Simulation summary

formula & space group & case & method & remark & result & measured \\
\hline
amorphous InGaZnO₄ & - & O atom (bonded to 2 In and 2 Zn; 2.10 Å from the defect) at interstitial H (charge -1; as a hydroxyl; nearest metals Zn at 2.3 Å, In at 2.4 Å, Zn at 2.4 Å, Zn at 2.5 Å and Zn at 2.8 Å) & LAK on r2SCAN geometries & such values missed their lab check; a learned potential made the glass; it may ionize in a larger cell; metals trap two of the electrons, and in HSE06 such forms are almost never as stable as charge +1; includes a lasting rearrangement of the glass & C_Q(¹⁷O) 1.14 MHz & - \\
bare (111) face of platinum & - & MoOF4 adsorbed, A = 1.07 nm² per cell & RPBE//r2SCAN+rVV10 & not checked against measurements; its electronic state is in doubt & molecular adsorption energy, E(surface + molecule) − E(surface) − E(molecule) 0.41 eV & - \\
β-Si3N4(0001) with 6.0 NH2 and 6.0 NH per nm² & - & band of the antisymmetric N-H stretch of weakly hydrogen-bonded NH2 bonded to Si (one mode per cell) at the reacting site after the step N-H* + SiMe2(NMe2)2 → N-SiMe(NMe2)2* + CH4, 1.5 nm² cell & DFT-PBEsol & not checked against measurements; the product may have lower forms & infrared intensity per cell for polarization perpendicular to the surface 29 km/mol & - \\
Y11Ni4In9 & Cmmm & r2SCAN structure, axes c < a < b & r2SCAN + SOC + Boltzmann transport with a constant relaxation time & the same calculation in r2SCAN missed its lab check on Hall coefficients for a constant mean free path; the mean Hall coefficient's sign depends on the scattering that is assumed; so anisotropic that a polycrystal's value can lie far from the mean & ordinary Hall coefficient for B ∥ a and ωcτ ≪ 1 at 295 K (RH < 0 for electrons) -3.96 ×10⁻¹⁰ m³/C; ordinary Hall coefficient R0 at 295 K in a weak field parallel to b (negative for electron-like carriers) -4.65 ×10⁻¹⁰ m³/C; ordinary Hall resistivity per unit field ρH/B at 295 K for weak B along c (negative for electron-like conduction) 5.71 ×10⁻¹⁰ m³/C; ordinary RH at 295 K (low-field limit, directional average, negative if electron-like) -0.967 ×10⁻¹⁰ m³/C & - \\
column-ordered Y-substituted AlN (25% of cations, whole columns along c) in the layered hexagonal structure with the buckling fixed at zero & - & Al₃₆Y₁₂N₄₈ cell at its equilibrium lattice parameters & DFT (r2SCAN) & not checked against measurements & energy above the wurtzite phase 316.9 meV per formula unit & - \\
fluorinated monoclinic HfO2(-111), with 18.3 F per nm² & - & reaction Hf(acnac)2* + 2 F* → Hf vacancy + HfF2(acnac)2(g) (acnac = 4-iminopent-2-en-2-olate) at a top Hf atom (originally bonded to already come out onto the surface, 6.3 Å from its site, and has 6 F), in a rebuilt form of the surface, 1.31 nm² cell & HSE06-D3(BJ)//r2SCAN+rVV10 & not checked against measurements; the surface has many rebuilt forms, and lower ones may exist; the surface is metastable, as it has a lower form & desorption energy of the etching product 4.15 eV & - \\
cubic BAs & F-43m & interstitial Cl, in the lowest form on its migration path & DFT (r2SCAN) & not checked against measurements & relaxation volume in charge state +1 with the Fermi level at the valence band maximum 24.6 Å³; V_rel (q = +1, EF = CBM) 23.5 Å³ & - \\
(111) superlattice composed of the perovskites SrTiO₃ and BaTiO₃ & - & 2 and 2 cation planes in turn, stress-free, space group Cm, pseudocubic axes a ≤ b ≤ c & DFT (LDA) & not checked against measurements; omits the quantum motion that keeps real SrTiO3 non-polar & mean Ti polar displacement along the a axis 0.047 Å; average polar shift of Ti in the b direction 0.047 Å; average polar shift of Ti in the c direction 0.058 Å & - \\
amorphous oxide of Ga and Zn in the atomic ratio 1:2 & - & O atom (bonded to 1 Ga and 3 Zn; 2.99 Å from the defect) at interstitial H (charge -1; as H on metal; nearest metals Ga at 1.6 Å, Zn at 1.8 Å, Zn at 2.8 Å, Ga at 2.9 Å and Ga at 2.9 Å) & LAK on r2SCAN geometries & such values missed their lab check; a learned potential made the glass; usually not the lowest form at this charge & C_Q(¹⁷O) -2.29 MHz & - \\
F_O defect in a-In-Ga-Zn-O with a cation ratio of In:Ga:Zn = 5:1:3 & - & - & HSE06 (relaxed in HSE06) & a learned potential made the glass; not checked against measurements; the sites that gave a value needn't be typical & O vacancy filling energy standard deviation across sites (½F₂ as the source, initial charge 0, final charge +1, Fermi energy at the CBM) 0.40 eV; O vacancy filling energy standard deviation across sites (½F₂ as the source, initial charge +2, final charge +1, Fermi energy at the CBM) 0.30 eV & - \\
polar orthorhombic (Pca21) ZrO₂ with Sr on 3.12% of the cation sites and compensating vacancies on 1.56% of the O sites & - & (001) film with εxx = εyy = +2% in the film plane, one quasirandom Zr₃₁SrO₆₃ supercell, monodomain, index 1 for the long axis, index 3 for the polarization direction relative to fluorite & DFT (LDA) & not checked against measurements & elastic tensor component C11 300 GPa; elastic tensor component C22 350 GPa; elastic tensor component C33 327 GPa; elastic tensor component C23 109 GPa; elastic tensor component C13 96 GPa; elastic tensor component C12 102 GPa & - \\
silicon & No. 227 & Co substituting for Si at the interstitial-type Frank partial, Burgers vector 1/3⟨111⟩, line along ⟨110⟩, fault plane (111), core structure: 5/7 ring, with every atom fourfold, one defect per 15.4 Å of line & DFT (r2SCAN) & this method missed its lab check & dislocation binding energy for a Fermi level 0.16 eV above the valence band maximum, positive if attractive 1.50 eV; dislocation binding energy for a Fermi level 0.42 eV above the valence band maximum, positive if attractive 1.47 eV & - \\
scandium trialuminide & No. 221 & migration of the H interstitial, tunneling neglected, 1 bar H₂, assuming a dilute solution and no compound formation & r2SCAN+rVV10 + harmonic transition-state theory on rescaled r2SCAN geometries and vibrations & not checked against measurements & log10 P (permeability in atoms/m/s, T = 100 °C) 7.8; log10 P (permeability in atoms/m/s, T = 400 °C) 12.9; log10 P (permeability in atoms/m/s, T = 800 °C) 15.3 & - \\
nickel monoaluminide (5 0 1) surface & No. 221 & unreconstructed stepped surface with Al-terminated (100) terraces, edge termination ranked second in stability by PBEsol at midpoint chemical potentials, minimum coordination number 6 (on Al), Al-enriched by 0.5 atoms per period vs. bulk and terraces & r2SCAN+rVV10 on rescaled PBEsol geometries & not checked against measurements & work function 4.16 eV & NiAl (CsCl structure (B2), Pm-3m): work function 4.81 eV ((110) face, photoemission low-energy cutoff) \\
neutral C atom interacting with a neutral Ca atom in vacuum & - & vs. Ecm, classical scattering on the repulsive part of V(r), lowest state found & scalar-relativistic MP2 & not checked against measurements & diffusion cross section at 100 eV 1.98 Å²; diffusion cross section at 300 eV 1.12 Å²; diffusion cross section at 1000 eV 0.461 Å²; diffusion cross section at 3000 eV 0.180 Å² & - \\
H₂O* → OH* + H* on the Si-terminated NbSi₂(10-12) surface & - & - & r2SCAN+rVV10//rev-vdW-DF2 & the same calculation in rev-vdW-DF2 missed its lab check; a lower path, on which other bonds change too, may exist & activation energy from the adsorbed reactant 0.62 eV; transition-state energy referenced to the vapour-phase reactant 0.07 eV & - \\